DFT results

[Stillinger-Weber (force field)] ZnCdSeTe (space group P-4m2, #115), (2,2) superlattice: V/N = 28.0 A^3/atom
[PBE] wurtzite MgO (space group P63mc): V/N = 12.1 A^3/atom [lab value: MgO (Fm-3m): volume 9.35 Å³/atom (300 K, diffraction)]
[PBE] Sn2Pb2Se2TeS (space group P4/mmm), 2 + 2 superlattice: V/N = 29.5 A^3/atom
[PET-MAD-S 1.6+D3(BJ) (machine-learned potential)] In4P2SbAs (space group P-4m2, #115), (1,1) superlattice: V/N = 28.1 A^3/atom
[LDA] CdHgZn2S2Se2 (space group P3m1, #156), (1,1) superlattice: V/N = 23.1 A^3/atom
[PET-OMat-S (machine-learned potential)] strontium digallide (space group I4_1/amd, #141): V/N = 25.9 A^3/atom
[PET-OMAD-S+D3(BJ) (machine-learned potential)] InAlSbAs (space group Pm, #6), (1,1) superlattice: V/N = 27.6 A^3/atom
[PBEsol] ZnHgS2 (space group Pmn2_1, #31): V/N = 22.1 A^3/atom
[PBEsol] Pb2Cd2Se2TeS (space group Pc, #7), (2,2) superlattice: V/N = 26.9 A^3/atom
[r²SCAN] NaAlS2 (space group P3m1, #156): V/N = 23.3 A^3/atom
[PBEsol] IrPt (space group P-3m1, #164), (4,4) superlattice: V/N = 14.6 A^3/atom
[MACE-MPA-0 (machine-learned potential)] AgNi2Sn (space group Pmm2, #25): V/N = 15.0 A^3/atom
[SevenNet-0 (machine-learned potential)] Ta3Nb3As2P4 (space group Imm2, #44), (1,1) superlattice: V/N = 16.8 A^3/atom
[PBEsol] GaNiZn2Sb2 (space group P-4m2, #115), (2,2) superlattice: V/N = 19.5 A^3/atom
[PBEsol] Hf2CN (space group P4/mmm), 1 + 1 superlattice: V/N = 11.8 A^3/atom
[PET-OMat-S (machine-learned potential)] FeNiB2 (space group Pmc21): V/N = 7.9 A^3/atom
[PBEsol] niobium dioxyfluoride (space group P4/mmm, #123): V/N = 15.1 A^3/atom
[MACE-MPA-0 (machine-learned potential)] In4N2SbAs (space group Pmm2, #25), (2,2) superlattice: V/N = 23.0 A^3/atom
[MACE-MPA-0 (machine-learned potential)] cubic perovskite barium germanate: V/N = 12.6 A^3/atom
[PET-MAD-S 1.6 (machine-learned potential)] Cd4AsPCl2 (space group Pm, #6), (1,1) superlattice: V/N = 28.5 A^3/atom
[PBE] HfZrCN (space group C2/m), 1 + 1 superlattice: V/N = 12.4 A^3/atom
[PET-MAD-S 1.6 (machine-learned potential)] YScN2 (space group R-3m): V/N = 13.0 A^3/atom
[SevenNet-0 (machine-learned potential)] MoWO6 (space group Pmm2), 3 + 3 superlattice: V/N = 14.5 A^3/atom
[LDA] Pt2NiPdSi2 (space group P-4m2), 2 + 2 superlattice: V/N = 14.2 A^3/atom